DFT results

When TaNb2C3 (space group P-6m2) (+2.4% biaxial strain in the (0001) plane) is calculated with PET-MAD-S 1.6 (machine-learned potential), the ΔE vs. the undeformed cell is 25.72 meV/atom and the average in-plane stress (σ$_{xx}$ + σ$_{yy}$)/2 (tensile > 0) is 12.10 GPa. When Ag$_2$AlBa (space group R$\bar{3}$m, no. 166) is calculated with PET-OMat-S (machine-learned potential), the ΔE$_f$ is -0.26 eV per atom. When h-MgO (space group P63/mmc) (+2.25% uniaxial strain along [0001]) is calculated with MACE-MPA-0 (machine-learned potential), the average volume per atom is 11.4 Å^3/atom. Experimentally, unstrained MgO (Fm-3m) has a volume of 9.33 Å³/atom (298 K, diffraction). We ran PBEsol on rock-salt yttrium nitride (space group Fm$\bar{3}$m, no. 225) (-1.5% [110] uniaxial strain) and found that its average volume per atom is 14.2 Å^3/atom. When unstrained YN (Fm-3m) is measured, the volume is 14.50 Å³/atom (diffraction). When CdI2-type tin diselenide ((0001) biaxial strain, ε = +2%) is calculated with vdW-DF (remark: without LO-TO splitting), the maximum zone-center phonon frequency (no LO-TO splitting) is 215 cm-1. We ran PBEsol on ordered CoGe$_{0.25}$Si$_{0.75}$ (space group R3, no. 146) ((10$\bar{1}$0) biaxial strain, ε = +1%) and found that its ΔE vs. the undeformed cell is 2.741 meV/atom and its average in-plane stress (σ$_{xx}$ + σ$_{yy}$)/2 (tensile > 0) is 4.015 GPa. When RbCl (space group Pm-3m) (-1% biaxial strain in the (110) plane) is calculated with GLLB-SC (remark: doubtful), the hole effective mass (harmonic mean over directions) is 1.673 m₀. We ran PBEsol on InGa3O6 (space group Cm) (+1% biaxial strain in the (010) plane) and found that its hole effective mass (harmonic mean over directions) is 3.362 m₀, its ΔE vs. the undeformed cell is 1.897 meV/atom and its average in-plane stress (σ$_{xx}$ + σ$_{yy}$)/2 (tensile > 0) is 2.912 GPa. We ran PBEsol on ordered PbHf$_{0.5}$Zr$_{0.5}$O$_3$ (space group P4/mmm, no. 123) and found that its calculated band-gap energy is 2.37 eV. When TaNbC2 (space group P-1) is calculated with PBEsol, the lattice parameter along the a axis is 3.144 Å, the lattice constant b is 5.442 Å, the lattice parameter c is 5.448 Å, the density ρ is 11.26 g/cm^3 and the average nearest-neighbor distance is 2.216 Å. When silica (SiO$_2$) (space group P6$_2$22, no. 180) is calculated with PET-OMat-S (machine-learned potential), the average volume per atom is 14.0 Å^3/atom. When it is measured, the volume is 13.23 Å³/atom (diffraction). When ordered Sr$_{0.5}$Ca$_{0.5}$PbS$_3$ (space group I$\bar{4}$2m, no. 121) is calculated with LDA (remark: doubtful: it includes the strain energy of another functional's geometry), the ΔE$_f$ is -1.02 eV per atom. We ran MACE-MPA-0 (machine-learned potential) on ordered Sn$_{0.25}$Ge$_{0.75}$ (space group P6$_3$mc, no. 186) ((0001) biaxial strain, ε = -1%) and found that its ΔE vs. the undeformed cell is 2.011 meV/atom and its average in-plane stress (σ$_{xx}$ + σ$_{yy}$)/2 (tensile > 0) is -1.247 GPa. When AlBiPd$_4$Y$_4$ (space group P4/m, no. 83) (-1.5% [100] uniaxial strain) is calculated with PW91, the electronic density of states near the Fermi level (within about 0.2 eV) is 0.569 states/eV per atom and the stress along the uniaxial loading direction (positive for tension) is -1.299 GPa. We ran r2SCAN on B20 PtAl (space group P213) and found that its ΔE$_f$ is -1.12 eV per atom. As measured, PtAl (P213) has a formation enthalpy of -47.95 kcal/mol (298 K). We ran r2SCAN on ordered Sr$_{0.5}$Ca$_{0.5}$RuO$_3$ (space group I$\bar{4}$2m, no. 121) ((001) biaxial strain, ε = -1.6%) and found that its magnetic moment is 0.40 μB/atom. When a 2D form of indium monosulfide (InS) is calculated with PET-OMAD-S (machine-learned potential) (remark: without LO-TO splitting), the maximum zone-center phonon frequency (no LO-TO splitting) is 288 cm-1. When AsGa$_3$N$_2$ (space group Imm2, no. 44) is calculated with PBE, the average volume per atom is 15.0 Å^3/atom. We ran MACE-MPA-0 (machine-learned potential) on CCu$_3$Hg (space group Pm$\bar{3}$m, no. 221) ((001) biaxial strain, ε = -2.4%) and found that its ΔE vs. the undeformed cell is 10.53 meV/atom and its average in-plane stress (σ$_{xx}$ + σ$_{yy}$)/2 (tensile > 0) is -5.858 GPa. We ran PET-OMat-S (machine-learned potential) on HgPb$_2$Te$_3$ (space group Imm2, no. 44) and found that its Hill shear modulus is 10.59 GPa, its Hill-averaged Young's modulus is 26.61 GPa, its polycrystalline Poisson's ratio ν (Hill average) is 0.256, its longitudinal wave velocity of the polycrystalline aggregate is 2.017 km/s, its transverse sound velocity v$_t$ of the polycrystalline aggregate is 1.155 km/s and its Debye temperature (elastic) is 117.0 K. We ran PET-MAD-S 1.6 (machine-learned potential) on Ag$_2$InSn (space group P$\bar{6}$m2, no. 187) and found that its average volume per atom is 21.3 Å^3/atom. When CrSi$_4$W (space group Cmmm, no. 65) ((001) biaxial strain, ε = -1.6%) is calculated with BLYP, the electronic density of states near the Fermi level (within about 0.2 eV) is 0.090 states/eV per atom. We ran PBE on BaZrS3 (space group P63/mmc) (on the lattice of BaZrSe3) and found that its average nearest-neighbor distance is 2.798 Å and its mean distance between the sulfur site and the 2 closest atoms is 2.593 Å. When AlB2-type chromium diboride is calculated with RPBE, the electronic density of states near the Fermi level (within about 0.2 eV) is 0.882 states/eV per atom, the Fermi velocity averaged over the Fermi surface is 2.568 10⁵ m/s, the spin polarisation near the Fermi level is 58.11 % and the largest local spin magnetic moment μ$_{spin}$ is 0.833 μ_B. As measured, it has an ordered moment of 0.5 μB (hexagonal C32 (AlB2-type), single crystal, for Cr, neutron scattering). When B2 AgMg (space group Pm$\bar{3}$m, no. 221) (at 4 GPa) is calculated with vdW-DF-C09, the electronic density of states near the Fermi level (within about 0.2 eV) is 0.264 states/eV per atom and the Fermi velocity averaged over the Fermi surface is 13.54 10⁵ m/s. We ran rev-vdW-DF2 on Cr2O3 (space group R-3c) (at 5 GPa) and found that its largest local spin magnetic moment μ$_{spin}$ is 2.594 μ_B. In the lab, Cr2O3 (corundum, R-3c) at ambient pressure shows an ordered moment of 2.76 μB (for Cr, extrapolated to 0 K). We ran MACE-MPA-0 (machine-learned potential) on CoTe$_3$Zn$_2$ (space group Imm2, no. 44) (remark: without LO-TO splitting) and found that its maximum zone-center phonon frequency (no LO-TO splitting) is 200 cm-1. When cubic perovskite PbSnO3 (space group Pm-3m) (started as Pmmm) is calculated with PBEsol, the ΔE$_f$ is -1.46 eV per atom. When AlB$_3$N$_3$P (space group Imm2, no. 44) (at 6 GPa) is calculated with rev-vdW-DF2, the CBM effective mass is 0.58 m₀. When titanium orthosilicate (TiSiO$_4$) (space group P$\bar{6}$m2, no. 187) (+3% [1$\bar{1}$00] uniaxial strain) is calculated with r2SCAN, the softest optical mode frequency at q = 0 (negative if unstable) is -36.49 cm-1. When 2H-tungsten diselenide (-3.6% [0001] uniaxial strain) is calculated with GFN1-xTB (tight binding), the average volume per atom is 18.3 Å^3/atom. Experimentally, unstrained WSe2 (P63/mmc) has a volume of 20.15 Å³/atom (diffraction). We ran MACE-MPA-0 (machine-learned potential) on AuCu$_2$KO$_2$ (space group Imm2, no. 44) and found that its average volume per atom is 19.2 Å^3/atom.